Computed values

Task: estimate the PET-MAD-S 1.6+D3(BJ) (machine-learned potential) result for AlAs (-2% biaxial strain in the (111) plane).
Answer: lattice thermal conductivity (κ<sub>xx</sub> + κ<sub>yy</sub> + κ<sub>zz</sub>)/3 at room temperature 90.90 W/mK, phonon thermal conductivity κ<sub>ph</sub> in the plane normal to c at room temperature 89.65 W/mK, c-axis lattice thermal conductivity at room temperature 93.39 W/mK and average κ<sub>L</sub> at room temperature (isotopically pure) 90.90 W/mK
Measurements on unstrained AlAs (F-43m) find a thermal conductivity of 91 W/(m K) and a thermal conductivity of 91 W/(m K) (300 K, handbook value). Measurements on unstrained AlAs (sphalerite, F-43m) find a thermal conductivity of 84 W/(m K) (300 K).

Q: What does PET-OMat-S (machine-learned potential) give for thiogallate-type Al<sub>2</sub>CdS<sub>4</sub>?
A: The lattice thermal conductivity (κ<sub>xx</sub> + κ<sub>yy</sub> + κ<sub>zz</sub>)/3 at room temperature is 6.161 W/mK, the phonon thermal conductivity κ<sub>ph</sub> in the plane normal to c at room temperature is 6.167 W/mK, the c-axis lattice thermal conductivity at room temperature is 6.147 W/mK and the average κ<sub>L</sub> at room temperature (isotopically pure) is 6.281 W/mK.

Task: estimate the PET-MAD-S 1.6+D3(BJ) (machine-learned potential) result for AlB<sub>2</sub>Sb<sub>3</sub> [I-4m2].
Answer: lattice thermal conductivity (κ<sub>xx</sub> + κ<sub>yy</sub> + κ<sub>zz</sub>)/3 at room temperature 57.71 W/mK, phonon thermal conductivity κ<sub>ph</sub> in the plane normal to c at room temperature 66.04 W/mK and average κ<sub>L</sub> at room temperature (isotopically pure) 64.62 W/mK

Task: estimate the PET-OMat-S+D3(BJ) (machine-learned potential) result for delafossite CuAlO2 [R-3m].
Answer: lattice thermal conductivity (κ<sub>xx</sub> + κ<sub>yy</sub> + κ<sub>zz</sub>)/3 at room temperature 56.48 W/mK, phonon thermal conductivity κ<sub>ph</sub> in the plane normal to c at room temperature 51.14 W/mK, c-axis lattice thermal conductivity at room temperature 67.16 W/mK and average κ<sub>L</sub> at room temperature (isotopically pure) 57.22 W/mK
In the lab, it shows a thermal conductivity of 3.5 W/(m K) (delafossite, 298 K) and a thermal conductivity of 3.5 W/(m K) (delafossite, 298 K, bulk material).

Q: What does PET-OMAD-S+D3(BJ) (machine-learned potential) give for Al<sub>2</sub>As<sub>3</sub>In [I-4m2]?
A: The lattice thermal conductivity (κ<sub>xx</sub> + κ<sub>yy</sub> + κ<sub>zz</sub>)/3 at room temperature is 15.23 W/mK, the phonon thermal conductivity κ<sub>ph</sub> in the plane normal to c at room temperature is 17.57 W/mK and the average κ<sub>L</sub> at room temperature (isotopically pure) is 15.24 W/mK.

Task: estimate the DFT-PBEsol result for cubic AsB [F-43m] (at 12 GPa).
Answer: lattice thermal conductivity (κ<sub>xx</sub> + κ<sub>yy</sub> + κ<sub>zz</sub>)/3 at room temperature 1217 W/mK and average κ<sub>L</sub> at room temperature (isotopically pure) 1374 W/mK
Experiment gives AsB (zincblende, F-43m) at ambient pressure a thermal conductivity of 1300 W/(m K) (single crystal, 298 K).

Q: What does PET-OMAD-S (machine-learned potential) give for GaAl2As3 [I-4m2]?
A: The lattice thermal conductivity (κ<sub>xx</sub> + κ<sub>yy</sub> + κ<sub>zz</sub>)/3 at room temperature is 32.80 W/mK, the phonon thermal conductivity κ<sub>ph</sub> in the plane normal to c at room temperature is 35.77 W/mK and the average κ<sub>L</sub> at room temperature (isotopically pure) is 33.09 W/mK.

Task: estimate the PET-OMAD-S (machine-learned potential) result for 3R-CuInO<sub>2</sub> (at 3 GPa).
Answer: lattice thermal conductivity (κ<sub>xx</sub> + κ<sub>yy</sub> + κ<sub>zz</sub>)/3 at room temperature 13.60 W/mK, phonon thermal conductivity κ<sub>ph</sub> in the plane normal to c at room temperature 12.03 W/mK, c-axis lattice thermal conductivity at room temperature 16.75 W/mK and average κ<sub>L</sub> at room temperature (isotopically pure) 13.75 W/mK

Task: estimate the PET-OMat-S+D3(BJ) (machine-learned potential) result for TiPdGe [F-43m] (at 10 GPa).
Answer: lattice thermal conductivity (κ<sub>xx</sub> + κ<sub>yy</sub> + κ<sub>zz</sub>)/3 at room temperature 33.14 W/mK and average κ<sub>L</sub> at room temperature (isotopically pure) 35.33 W/mK

Task: estimate the PET-OMat-S (machine-learned potential) result for ordered AlAs<sub>0.5</sub>Sb<sub>0.5</sub> [P-4m2] (+2.4% uniaxial strain along [001]).
Answer: lattice thermal conductivity (κ<sub>xx</sub> + κ<sub>yy</sub> + κ<sub>zz</sub>)/3 at room temperature 36.91 W/mK, phonon thermal conductivity κ<sub>ph</sub> in the plane normal to c at room temperature 38.45 W/mK, c-axis lattice thermal conductivity at room temperature 33.84 W/mK and average κ<sub>L</sub> at room temperature (isotopically pure) 37.58 W/mK

Q: What does PET-MAD-S 1.6 (machine-learned potential) give for SeZn (+0.8% biaxial strain in the (001) plane)?
A: The lattice thermal conductivity (κ<sub>xx</sub> + κ<sub>yy</sub> + κ<sub>zz</sub>)/3 at room temperature is 20.52 W/mK, the phonon thermal conductivity κ<sub>ph</sub> in the plane normal to c at room temperature is 20.41 W/mK, the c-axis lattice thermal conductivity at room temperature is 20.74 W/mK and the average κ<sub>L</sub> at room temperature (isotopically pure) is 21.88 W/mK.
Experiment gives unstrained SeZn (F-43m) a thermal conductivity of 0.19 W/(cm K) (298 K) and a thermal conductivity of 18 W/(m K) (300 K, CVD material). Experiment gives unstrained SeZn (sphalerite, F-43m) a thermal conductivity of 19 W/(m K).

Q: What does PET-OMat-S+D3(BJ) (machine-learned potential) give for ScCuS2 [P3m1] (-0.8% uniaxial strain along [0001])?
A: The lattice thermal conductivity (κ<sub>xx</sub> + κ<sub>yy</sub> + κ<sub>zz</sub>)/3 at room temperature is 5.221 W/mK, the phonon thermal conductivity κ<sub>ph</sub> in the plane normal to c at room temperature is 5.863 W/mK, the c-axis lattice thermal conductivity at room temperature is 3.936 W/mK and the average κ<sub>L</sub> at room temperature (isotopically pure) is 5.249 W/mK.

Task: estimate the PET-OMat-S (machine-learned potential) result for perovskite KMgF3 [Pm-3m] (at 3 GPa).
Answer: lattice thermal conductivity (κ<sub>xx</sub> + κ<sub>yy</sub> + κ<sub>zz</sub>)/3 at room temperature 7.165 W/mK and average κ<sub>L</sub> at room temperature (isotopically pure) 7.224 W/mK
When KMgF3 (Pm-3m) at ambient pressure is measured, the thermal conductivity is 10 W/(m K) (295 K).

Q: What does PET-OMAD-S (machine-learned potential) give for zinc blende AlP [F-43m] (+1% uniaxial strain along [001])?
A: The lattice thermal conductivity (κ<sub>xx</sub> + κ<sub>yy</sub> + κ<sub>zz</sub>)/3 at room temperature is 85.02 W/mK, the phonon thermal conductivity κ<sub>ph</sub> in the plane normal to c at room temperature is 84.13 W/mK, the c-axis lattice thermal conductivity at room temperature is 86.80 W/mK and the average κ<sub>L</sub> at room temperature (isotopically pure) is 85.02 W/mK.
In the lab, unstrained AlP (cubic, F-43m) shows a thermal conductivity of 92 W/(m K). In the lab, unstrained AlP (zincblende, F-43m) shows a thermal conductivity of 90 W/(m K) (298 K).

Task: estimate the PET-OMat-S (machine-learned potential) result for sellaite (F<sub>2</sub>Mg) (at 6 GPa).
Answer: lattice thermal conductivity (κ<sub>xx</sub> + κ<sub>yy</sub> + κ<sub>zz</sub>)/3 at room temperature 20.47 W/mK, phonon thermal conductivity κ<sub>ph</sub> in the plane normal to c at room temperature 17.09 W/mK, c-axis lattice thermal conductivity at room temperature 27.24 W/mK and average κ<sub>L</sub> at room temperature (isotopically pure) 20.74 W/mK
In the lab, F2Mg (P42/mnm) at ambient pressure shows a thermal conductivity of 15 W/(m K) (293 K), a thermal conductivity of 21 W/(m K) (single crystal, in the basal plane) and a thermal conductivity of 0.21 W/(cm K) (single crystal, along c, at 273 or 293 K).

Q: What does PET-OMAD-S (machine-learned potential) give for zinc blende CdS (-1.2% biaxial strain in the (001) plane)?
A: The lattice thermal conductivity (κ<sub>xx</sub> + κ<sub>yy</sub> + κ<sub>zz</sub>)/3 at room temperature is 16.32 W/mK, the phonon thermal conductivity κ<sub>ph</sub> in the plane normal to c at room temperature is 16.07 W/mK, the c-axis lattice thermal conductivity at room temperature is 16.81 W/mK and the average κ<sub>L</sub> at room temperature (isotopically pure) is 17.24 W/mK.
In the lab, unstrained CdS (greenockite, P63mc) shows a thermal conductivity of 14 W/(m K) (in the basal plane) and a thermal conductivity of 16 W/(m K) (along c). In the lab, unstrained CdS (phase not stated) shows a thermal conductivity of 0.16 W/(cm K) (300 K, lattice part).

Task: estimate the PET-OMat-S (machine-learned potential) result for zinc blende Si<sub>0.5</sub>Ge<sub>0.5</sub> [F-43m] (at 0.5 GPa).
Answer: lattice thermal conductivity (κ<sub>xx</sub> + κ<sub>yy</sub> + κ<sub>zz</sub>)/3 at room temperature 114.7 W/mK and average κ<sub>L</sub> at room temperature (isotopically pure) 159.8 W/mK

Task: estimate the PET-OMat-S (machine-learned potential) result for AlInO<sub>4</sub>Zn [R3m].
Answer: lattice thermal conductivity (κ<sub>xx</sub> + κ<sub>yy</sub> + κ<sub>zz</sub>)/3 at room temperature 16.77 W/mK, phonon thermal conductivity κ<sub>ph</sub> in the plane normal to c at room temperature 20.62 W/mK, c-axis lattice thermal conductivity at room temperature 9.068 W/mK and average κ<sub>L</sub> at room temperature (isotopically pure) 17.23 W/mK

Q: What does PET-MAD-S 1.6 (machine-learned potential) give for ordered Sr<sub>0.25</sub>Ca<sub>0.75</sub>S [Pm-3m]?
A: The lattice thermal conductivity (κ<sub>xx</sub> + κ<sub>yy</sub> + κ<sub>zz</sub>)/3 at room temperature is 11.04 W/mK and the average κ<sub>L</sub> at room temperature (isotopically pure) is 11.30 W/mK.

Q: What does PET-MAD-S 1.6+D3(BJ) (machine-learned potential) give for rock salt ClLi (at 6 GPa)?
A: The lattice thermal conductivity (κ<sub>xx</sub> + κ<sub>yy</sub> + κ<sub>zz</sub>)/3 at room temperature is 10.68 W/mK and the average κ<sub>L</sub> at room temperature (isotopically pure) is 11.21 W/mK.

Task: estimate the PET-OMAD-S+D3(BJ) (machine-learned potential) result for B3 BeSe (+0.75% uniaxial strain along [111]).
Answer: lattice thermal conductivity (κ<sub>xx</sub> + κ<sub>yy</sub> + κ<sub>zz</sub>)/3 at room temperature 118.8 W/mK, phonon thermal conductivity κ<sub>ph</sub> in the plane normal to c at room temperature 118.3 W/mK, c-axis lattice thermal conductivity at room temperature 119.6 W/mK and average κ<sub>L</sub> at room temperature (isotopically pure) 258.1 W/mK

Q: What does PET-MAD-S 1.6 (machine-learned potential) give for BiKMg [P4/nmm]?
A: The lattice thermal conductivity (κ<sub>xx</sub> + κ<sub>yy</sub> + κ<sub>zz</sub>)/3 at room temperature is 2.966 W/mK, the phonon thermal conductivity κ<sub>ph</sub> in the plane normal to c at room temperature is 3.916 W/mK, the c-axis lattice thermal conductivity at room temperature is 1.067 W/mK and the average κ<sub>L</sub> at room temperature (isotopically pure) is 3.003 W/mK.
In experiments on it, the thermal conductivity is 0.929 W/(m K) (single crystal, along c, 300 K, steady-state heater and sink) and the thermal conductivity is 3.4 W/(m K) (single crystal, in the basal plane, 300 K, steady-state heater and sink).

Q: What does PET-MAD-S 1.6 (machine-learned potential) give for alpha-rhombohedral B (at 10 GPa)?
A: The lattice thermal conductivity (κ<sub>xx</sub> + κ<sub>yy</sub> + κ<sub>zz</sub>)/3 at room temperature is 121.4 W/mK, the phonon thermal conductivity κ<sub>ph</sub> in the plane normal to c at room temperature is 117.3 W/mK, the c-axis lattice thermal conductivity at room temperature is 129.4 W/mK and the average κ<sub>L</sub> at room temperature (isotopically pure) is 140.1 W/mK.
Experimentally, B (phase not stated) at ambient pressure has a thermal conductivity of 28.6 W/(m K) (polycrystal, 293 K) and a thermal conductivity of 27 W/(m K) (crystalline). Experimentally, B (β-rhombohedral, R-3m) at ambient pressure has a thermal conductivity of 27.4 W/(m K) (298 K).

Task: estimate the PET-OMAD-S (machine-learned potential) result for normal spinel Al<sub>2</sub>MgO<sub>4</sub> (-2% uniaxial strain along [001]).
Answer: lattice thermal conductivity (κ<sub>xx</sub> + κ<sub>yy</sub> + κ<sub>zz</sub>)/3 at room temperature 30.60 W/mK, phonon thermal conductivity κ<sub>ph</sub> in the plane normal to c at room temperature 30.29 W/mK, c-axis lattice thermal conductivity at room temperature 31.21 W/mK and average κ<sub>L</sub> at room temperature (isotopically pure) 30.96 W/mK
Experiment gives unstrained Al2MgO4 (Fd-3m) a thermal conductivity of 15 W/(m K) (ceramic). Experiment gives unstrained Al2MgO4 (spinel, Fd-3m) a thermal conductivity of 15.1 W/(m K) (ceramic).